orthorhombic chlorine (Cl) [Cmce], pressurized to 6 GPa
functional: LDA
cell volume per atom: 18.5 A^3/atom
lab value: Cl (Cmce) at ambient pressure: volume 27.89 Å³/atom (55 K, diffraction)

trigonal Co₂AgCu₂In [P3m1]
functional: HSE
theoretical bandgap energy: 0.00 eV

orthorhombic ScAgSe₂ [P2₁2₁2₁]
functional: GGA-PBEsol
energy difference ΔE with respect to the P3m1 phase: -20.61 meV per atom

tetragonal LaAuAg [I4mm]
functional: GGA-PBEsol
density ρ: 10.71 g/cc
mean distance to the closest neighbouring atom: 3.034 Å
length of lattice vector a: 3.813 Å
c: 9.464 Å
average distance from the La site to its 10 nearest neighbors: 3.145 Å

monoclinic V₁₀Ru [C2/m]
functional: N12
theoretical bandgap energy: 0.00 eV

orthorhombic La₄Ag₅Au [Amm2]
functional: r²SCAN
bulk modulus: 54 GPa

HgBr2 [Cmc21]
functional: r²SCAN+D3(BJ)
cell length b: 6.875 Å
c: 12.52 Å
density ρ: 6.190 g/cc
lab value: a = 4.628, b = 6.802, c = 12.476 Å (diffraction, on the paper's own axes), density 6.05 g/cm³ (298 K)

cubic thallium hexachlorostannate (Tl₂SnCl₆) [Fm-3m]
functional: GGA-PBEsol
remark: doubtful
directionally averaged hole effective mass (harmonic mean): 1.443 m₀